Simulation summary

Compound	Symmetry	Case	Functional	Remark	Conduction band minimum below the vacuum level [eV]	experiment
YNbN2S	P-6m2	(11-20) surface, 3.6 Å film	HSE06@PBE	-	4.17	-
vacancy-ordered double perovskite cesium hexaiodostannate(IV)	-	(1 1 1) surface plane, slab thickness = 6.7 Å	DFT (r2SCAN)	-	5.05	-
B4 zinc(II) oxide(10-10)	-	slab thickness = 8.5 Å	HSE06@PBE	-	4.74	electron affinity 4.6 eV ((10-10) face)
barium telluride	-	(110) slab, thickness ≈ 10 Å	DFT (LDA)	-	2.81	-
Ga3PAsSb(0 1 0)	Cm, no. 8	slab thickness = 6.1 Å	DFT (PBEsol)	-	4.88	-
Cs2SiF6	Fm-3m	(110) surface, 12.5 Å film	DFT (LDA)	-	1.54	-
lead(II) telluride	-	(001) slab, approximately 10 Å thick, with Sn on the outermost Pb sites	DFT (PBEsol)	-	4.00	-
Zr3TiSe8	Pmm2	sheet, 1 layer	r2SCAN+D3(BJ)	doubtful	5.49	-
HfTiAs2Br2	Pm, no. 6	freestanding sheet, layer count 1	PBE+D3(BJ)	doubtful	3.78	-
silver aluminium telluride(1 1 0)	I-42d, no. 122	slab thickness = 8.8 Å	PBEsol+D3(BJ)	-	3.83	-
ordered GaTe0.25S0.75	-	freestanding sheet	PW91	doubtful	4.36	-
ordered Ga0.5Al0.5N(11-20)	P3m1, no. 156	slab thickness = 6.3 Å	DFT (PBEsol)	-	3.64	-
Sn3GeO4	I4mm	sheet, 2 layers	rev-vdW-DF2	doubtful	3.44	-
ordered ZnSe0.5S0.5(11-20)	P3m1, no. 156	slab thickness = 5.8 Å	DFT (r2SCAN)	-	3.28	-
diamond cubic silicon(1 1 1)	Fd-3m, no. 227	film thickness: 9.4 Å, termination: H	DFT (PBEsol)	-	3.79	-
RbAuI3(1 0 0)	C2/m, no. 12	slab thickness = 5.9 Å	DFT (PBEsol)	-	4.23	-